DFT results

PBEsol gives the (110) surface of Ti3MnPd4 [P4/mmm] (4.4 Å film) (remark: doubtful) a mean NN distance of 2.478 Å, a film thickness (nucleus to nucleus) of 2.265 Å and a minimum interatomic distance of 2.408 Å.
PBEsol gives CoMo4Ta5 [P4/mmm] an average DOS within approximately ±0.2 eV of the Fermi level of 0.700 states/eV per atom, a Voigt–Reuss–Hill shear modulus of 82.65 GPa, an E_VRH of 222.8 GPa, a C11 of 405.1 GPa, a C12 of 170.2 GPa and a C13 of 161.3 GPa.
r2SCAN predicts that a neutral Sn-on-Ni antisite defect (site 1 of 4) in SnNi9Cr2 [P4/mmm] (48-atom cell, from the pure elements) has a formation enthalpy of 2.49 eV.
Experimentally, MgAl2O4 (Fd-3m) has a volume of 9.42 Å³/atom (diffraction). LDA gives MgAl2O4 spinel [Fd-3m] a volume of 9.3 Å³ per atom.